LaAgSb2 (P4/nmm): theory against experiment

Highest zone-center phonon (calculated without LO-TO splitting). Calculations give 156 cm⁻¹ with r2SCAN+rVV10, 160.5 cm⁻¹ with DFT-PBEsol, 149.4 cm⁻¹ with DFT-r2SCAN, 154.2 cm⁻¹ with DFT-HSE06, 144 cm⁻¹ with PET-OMat-S (machine-learned potential), 136 cm⁻¹ with PET-MAD-S 1.6 (machine-learned potential) and 151.2 cm⁻¹ with PET-OMAD-S (machine-learned potential). Measurements give 151 cm⁻¹ (single crystal, 295 K, Raman).

Band gap. Calculations give 0.00 eV with DFT-PBE, 0.00 eV with WC, 0.00 eV with DFT (LDA), 0.00 eV with revTPSS, 0.00 eV with r2SCAN+SOC, 0.00 eV with rev-vdW-DF2, 0.00 eV with BEEF-vdW, 0.00 eV with DFT-r2SCAN, 0.00 eV with DFT-HSE06, 0.00 eV with r2SCAN+rVV10, 0.00 eV with mBEEF, 0.00 eV with r2SCAN+D3(BJ), 0.00 eV with AM05 and 0.00 eV with DFT-PBEsol. Experiment gives 0 eV (a metal, no gap).

Thermal expansion at 300 K. Calculations give 13.65 10⁻⁶/K with DFT-PBEsol and 14.83 10⁻⁶/K with PET-OMAD-S (machine-learned potential). Measurements give 15 10⁻⁶/K (single crystal, 300 K, capacitive dilatometry of Bud'ko et al.).